First-principles data

| compound | space group | expt. | functional | volume per atom [Å3/atom] |
|---|---|---|---|---|
| Li$_{2}$AuBi | P$\bar{3}$m1, trigonal | Li2AuBi (F-43m): volume 18.38 Å³/atom (diffraction) | r2SCAN | 20.9 |
| Sc$_{2}$NiAs | Fm$\bar{3}$m, cubic | - | r2SCAN | 17.0 |
| KMn2F6 | Fm-3m | - | r²SCAN+U | 14.4 |
| vanadium trifluoride | R$\bar{3}$c, rhombohedral | volume 12.95 Å³/atom (diffraction) | PBE | 13.6 |
| alpha-bismuth(I) bromide | - | volume 33.90 Å³/atom (diffraction) | r²SCAN+D4 | 35.4 |
| Eu2SiSe4 | P21/m | - | r²SCAN+rVV10 | 26.4 |
| Ni$_{11}$Fe$_{4}$S$_{16}$ | P$\bar{3}$m1, trigonal | - | r2SCAN | 14.6 |
| CaAuSn | Pnma, orthorhombic | - | r2SCAN | 23.9 |
| HfRhGe | P-62m | - | r2SCAN | 16.3 |
| TiAuSn | F$\bar{4}$3m, cubic | - | PBE | 21.7 |
| HfPtZnGa$_{4}$ | P4/mmm, tetragonal | - | r2SCAN | 16.8 |
| Tm$_{6}$O$_{7}$Se$_{2}$ | P$\bar{3}$m1, trigonal | - | r2SCAN | 15.1 |
| GdCu$_{4}$In | F$\bar{4}$3m, cubic | - | r2SCAN | 15.6 |
| RuZn$_{6}$ | Fm$\bar{3}$m, cubic | - | r2SCAN | 14.9 |
| MgFeMoO$_{4}$ | Imma, orthorhombic | - | r²SCAN+U | 11.4 |
| Ba$_{3}$FeOsO$_{7}$ | I4mm, tetragonal | - | r²SCAN+U | 14.7 |